Task: estimate the PET-OMAD-S (machine-learned potential) result for W5NbTa2 (Pmm2, no. 25).
Answer: Voigt–Reuss–Hill shear modulus 99.78 GPa, Hill-averaged Young's modulus 264.2 GPa, Hill-averaged Poisson ratio 0.324, polycrystalline longitudinal elastic wave velocity vl 4.726 km s⁻¹, polycrystalline transverse sound velocity 2.413 km s⁻¹ and Debye temperature ΘD from the average sound velocity 315.2 K

Q: What does PBEsol give for GaNaS2 (I-42d, no. 122)?
A: The single-crystal elastic constant C13 is 31.58 GPa, the single-crystal elastic constant C33 is 30.15 GPa, the single-crystal elastic constant C44 is 21.79 GPa, the Hill-averaged Poisson ratio is 0.357, the polycrystalline longitudinal elastic wave velocity vl is 4.193 km s⁻¹ and the polycrystalline transverse sound velocity is 1.979 km s⁻¹.

Q: What does PET-OMat-S (machine-learned potential) give for NiRuSi2 (P4mm, no. 99)?
A: The volume is 12.5 Å³/atom.

Task: estimate the HSE06 result for CaPtZn2 (P4/mmm) (remark: doubtful).
Answer: mean Fermi speed 8.330 10⁵ m/s

Q: What does PBEsol give for Y2AgGe (Amm2)?
A: The frequency of the lowest Γ-point optical mode (negative values denote imaginary frequencies) is 86.29 cm^-1, the electron-phonon coupling constant λ is 0.239 and the average distance an electron travels between collisions at 300 K is 5.392 nm.

Task: estimate the HSE06 result for HgZn2AsI3 (Pm, no. 6) (under biaxial strain of +1.6% in the (010) plane).
Answer: a 7.341 Å, b-axis length 4.461 Å, unit cell dimension c 7.827 Å, density 5.099 g/cm3, average nearest-neighbour interatomic distance 2.569 Å and minimum first-shell distance around Hg 2.510 Å

Q: What does r²SCAN give for CaTe (Pm-3m) (at 1.5 GPa)?
A: The volume is 29.1 Å³/atom.
Measurements on CaTe (Fm-3m) at ambient pressure find a volume of 31.93 Å³/atom (diffraction).

Q: What does r²SCAN give for Ba2NiPdO6 (P3m1) (remark: doubtful)?
A: The volume is 14.1 Å³/atom.

Task: estimate the PBEsol result for Ni2PdCo (P4/mmm, no. 123).
Answer: polycrystalline longitudinal elastic wave velocity vl 5.900 km s⁻¹, polycrystalline transverse sound velocity 3.160 km s⁻¹ and Debye temperature ΘD from the average sound velocity 464.6 K

Q: What does HSE06 give for MoY6O12 (R-3, no. 148) (+1.5% shear, axes [11-20] and [1-100])?
A: The computed minimum direct energy gap is 3.710 eV.

Task: estimate the PBEsol result for ZrCu4S4 (I-42m, no. 121) (under biaxial strain of -0.8% in the (110) plane).
Answer: static dielectric constant 10.5

Q: What does r²SCAN give for V2H (I4_1/amd, no. 141)?
A: The computed energy band gap is 0.00 eV.
As measured, VH0.5 (alloy) has a band gap of 0 eV (a metal, no gap).

Q: What does LDA give for MnRu2As (Fm-3m) (remark: without LO-TO splitting)?
A: The top zone-centre optical mode is 250 cm^-1.

Q: What does r²SCAN give for CuK3O2 (Ibam, no. 72)?
A: The formation enthalpy is -1.10 eV per atom.

Task: estimate the rVV10 result for SiSTe (P21/c).
Answer: electron band mass 0.59 m0

Task: estimate the optPBE-vdW result for Ti3TaIn2 (P-3m1).
Answer: volume 18.6 Å³/atom

Q: What does PET-OMAD-S (machine-learned potential) give for Al3YO6 (R3, no. 146) (uniaxial ε_[0001] = +2.25%, ε⊥ = 0)?
A: The energy relative to the unstrained structure is 4.738 meV atom⁻¹ and the uniaxial stress (+ tensile, − compressive) is 6.880 GPa.

Q: What does HSE06 give for CuAgSc2 (Cmcm, no. 63)?
A: The volume is 18.9 Å³/atom.

Task: estimate the PET-OMAD-S (machine-learned potential) result for Ti2Ba3S7 (I4/mmm, no. 139) (0.5 GPa) (remark: without LO-TO splitting).
Answer: top zone-centre optical mode 334 cm^-1

Q: What does vdW-DF3-opt2 give for Pd2CdZn6 (P-62m)?
A: The volume is 15.1 Å³/atom.

Task: estimate the PBEsol result for ZnAuZrSc (P4mm, no. 99).
Answer: single-crystal elastic constant C13 108.3 GPa, single-crystal elastic constant C33 125.5 GPa, single-crystal elastic constant C44 55.39 GPa, directionally averaged bare plasma frequency 3.306 eV, ħω_p,ab 3.528 eV and ωp ∥ c 2.811 eV

Q: What does OFR2 give for Al5IrTi (P4/mmm, no. 123)?
A: The DOS within ~0.2 eV of EF is 0.417 states/eV per atom.

Q: What does vdW-DF-cx give for In3Sc2YSe6 (C2/m, no. 12)?
A: The formation enthalpy is -1.34 eV per atom.

Q: What does PBEsol give for AlAu2BSe4 (I-4, no. 82)?
A: The frequency of the lowest Γ-point optical mode (negative values denote imaginary frequencies) is -25.93 cm^-1.

Task: estimate the LDA result for PbSn2Si (P-6m2, no. 187).
Answer: DOS within ~0.2 eV of EF 0.164 states/eV per atom, Voigt–Reuss–Hill shear modulus 25.39 GPa, Hill-averaged Young's modulus 65.07 GPa, single-crystal elastic constant C11 83.30 GPa, single-crystal elastic constant C12 37.50 GPa and single-crystal elastic constant C13 25.08 GPa

Q: What does AK13 give for FeLiF6 (R-3, no. 148) (using the LiOsF6 cell parameters)?
A: The largest atomic spin magnetic moment is 2.441 μB.

Q: What does vdW-DF-cx give for PtRu (P4/mmm, no. 123)?
A: The volume is 14.3 Å³/atom.

Task: estimate the PET-OMat-S (machine-learned potential) result for InAg2SrGe (Imm2, no. 44) (remark: without LO-TO splitting).
Answer: top zone-centre optical mode 183 cm^-1

Task: estimate the BEEF-vdW result for LaZrPd2Sb2 (P-3m1).
Answer: volume 23.0 Å³/atom

Q: What does r²SCAN give for BaSiS3 (C2/m, no. 12)?
A: The volume is 25.4 Å³/atom.

Q: What does PBEsol give for AgRhWV (Pmmm, no. 47)?
A: The polycrystalline transverse sound velocity is 2.872 km s⁻¹ and the Debye temperature ΘD from the average sound velocity is 392.9 K.

Task: estimate the LDA result for Al2InAsSb2 (P3m1, no. 156).
Answer: frequency of the lowest Γ-point optical mode (negative values denote imaginary frequencies) 35.15 cm^-1